Calculated properties

InGa3AsSb3 (space group Amm2) was studied in DFT-PBEsol, where its volume per atom equals 28.5 Å³ per atom.
chromium vanadium molybdenum nitride (CrV$_{2}$MoN$_{4}$) (space group P$\bar{3}$m1, #164) (P-3m1 order with 18% unlike pairs) was studied in DFT (r2SCAN), where its volume per atom equals 8.8 Å³ per atom.
Within DFT (r2SCAN), the Ru-Pd-Al-Sn compound Ru$_{3}$Pd$_{3}$Al$_{5}$Sn (space group Cmm2, #35) (-1% biaxial strain in the (001) plane) is found to have a volume per atom of 14.1 Å³ per atom.
potassium silver platinum fluoride (KAgPtF$_{6}$) (space group P312, #149) was studied in PET-OMat-S (machine-learned potential), where its volume per atom equals 18.7 Å³ per atom.
the V-Rh-Au-Zn compound VRhAuZn (space group I$\bar{4}$m2, #119) was studied in DFT-PBEsol, where its volume per atom equals 14.1 Å³ per atom.
Ca$_{2}$F$_{2}$Te (space group P$\bar{3}$m1, #164) was studied in DFT-PBEsol, where its volume per atom equals 20.3 Å³ per atom.
rubidium copper gold oxide (Rb$_{4}$CuAu$_{3}$O$_{8}$) (space group Cm, #8) (at 2 GPa) was studied in DFT-PBEsol, where its volume per atom equals 19.3 Å³ per atom.
Within MACE-MPA-0 (machine-learned potential), beryllium osmium germanide (Be$_{4}$OsGe) (space group F$\bar{4}$3m, #216) is found to have a volume per atom of 9.6 Å³ per atom.
Within DFT (r2SCAN), ilmenite-type LiNbO3 (space group R-3) (+0.75% uniaxial strain along [1-100]) is found to have a volume per atom of 11.1 Å³ per atom. In experiments on unstrained LiNbO3 (R-3), the volume is 11.26 Å³/atom (diffraction).
Pt5Si3 (space group Pbam) was studied in PET-OMAD-S (machine-learned potential), where its volume per atom equals 14.8 Å³ per atom.
Within DFT-PBEsol, AsCuK$_{4}$LiSb (space group Cm, #8) is found to have a volume per atom of 30.6 Å³ per atom.
Within rSCAN, ZnPd2Ag (space group Fm-3m) is found to have a volume per atom of 15.1 Å³ per atom.
Within DFT (r2SCAN), Ba2CoAuN (space group P4/mmm) is found to have a volume per atom of 23.4 Å³ per atom.
Ta4W5 (space group P-3m1) was studied in DFT-PBEsol, where its volume per atom equals 16.4 Å³ per atom.
Within DFT (r2SCAN), the Pt-In compound Pt$_{2}$In (space group P6$_{3}$/mmc, #194) (at 15 GPa) is found to have a volume per atom of 15.8 Å³ per atom.
AsCs$_{2}$F$_{6}$Rb (space group Fm$\bar{3}$m, #225) was studied in PBEsol+D3(BJ), where its volume per atom equals 20.1 Å³ per atom.
Within DFT (r2SCAN), Mg$_{2}$Mn$_{2}$S$_{3}$Te (space group Cm, #8) (spins parallel) is found to have a volume per atom of 24.9 Å³ per atom.
AuIn2 (space group Fm-3m) (-1.5% biaxial strain in the (110) plane) was studied in hybrid DFT (HSE06), where its volume per atom equals 23.5 Å³ per atom. Measurements on unstrained AuIn2 (Fm-3m) find a volume of 22.91 Å³/atom (diffraction).
Within PET-OMat-S (machine-learned potential), iron zirconium silicide (Fe$_{2}$ZrSi$_{2}$) (space group I4/mmm, #139) is found to have a volume per atom of 13.8 Å³ per atom.
Within PET-MAD-S 1.6 (machine-learned potential), scandium indium nitride (Sc$_{9}$In$_{3}$N$_{2}$) (space group P$\bar{3}$m1, #164) is found to have a volume per atom of 19.3 Å³ per atom.
Zr2FeSi2 (space group C2/m) was studied in DFT-PBEsol, where its volume per atom equals 15.7 Å³ per atom.
Within SOGGA, the Ta-Ga compound Ta$_{2}$Ga (space group I4/mmm, #139) is found to have a volume per atom of 16.6 Å³ per atom.
yttrium indium nitride (Y$_{3}$In$_{2}$N$_{5}$) (space group Immm, #71) was studied in DFT-PBEsol, where its volume per atom equals 13.7 Å³ per atom.
Within WC, zinc rhodium telluride (ZnRhTe) (space group F$\bar{4}$3m, #216) is found to have a volume per atom of 19.0 Å³ per atom.